Calculated properties

Mg8Sn8Sb15P (C2) by Slack's formula on r2SCAN's elastic constants → lattice thermal conductivity at 300 K from the Slack model 0.9 W m-1 K-1
TiTe7S16 (R-3m) by Slack's formula on r2SCAN+D3's elastic constants → lattice thermal conductivity at 300 K from the Slack model 0.9 W m-1 K-1
hexagonal perovskite Ba5Ta4O15 by Slack's formula on r2SCAN's elastic constants → lattice thermal conductivity at 300 K from the Slack model 4.8 W m-1 K-1
Na12Co4NbO4(CO3)4(PO4)3 (P1) by Slack's formula on r2SCAN+U's elastic constants → lattice thermal conductivity at 300 K from the Slack model 0.5 W m-1 K-1
mercuric tungstate (C2/c) by Slack's formula on r2SCAN's elastic constants → lattice thermal conductivity at 300 K from the Slack model 2.1 W m-1 K-1
AgCu7P8N16 (I-4) by Slack's formula on r2SCAN's elastic constants → lattice thermal conductivity at 300 K from the Slack model 6.8 W m-1 K-1
NaBiTe2 (sodium bismuth telluride) (R-3m) by Slack's formula on r2SCAN's elastic constants → lattice thermal conductivity at 300 K from the Slack model 3.9 W m-1 K-1; vs measured: NaBiTe2 (alloy, Fm-3m): thermal conductivity = 0.64 W/(m K) (300 K)
NiTiTeO6 (P42nm) by Slack's formula on r2SCAN+U's elastic constants → lattice thermal conductivity at 300 K from the Slack model 9.5 W m-1 K-1
Sr7MgRu8F48 (strontium magnesium ruthenium fluoride) (P1) by Slack's formula on r2SCAN's elastic constants → lattice thermal conductivity at 300 K from the Slack model 0.5 W m-1 K-1
ordered AlAs0.5P0.5 (P-4m2) by Slack's formula on r2SCAN's elastic constants → lattice thermal conductivity at 300 K from the Slack model 20.5 W m-1 K-1
CuZn2GaTe4 (copper zinc gallium telluride) (I-42m) by Slack's formula on r2SCAN+rVV10's elastic constants → lattice thermal conductivity at 300 K from the Slack model 3.2 W m-1 K-1
MgIn2S4 (C2/m) by Slack's formula on r2SCAN+rVV10's elastic constants → lattice thermal conductivity at 300 K from the Slack model 8.6 W m-1 K-1
Cu8MnAl7O16 (copper manganese aluminum oxide) (C2/m) by Slack's formula on r2SCAN's elastic constants → lattice thermal conductivity at 300 K from the Slack model 4.1 W m-1 K-1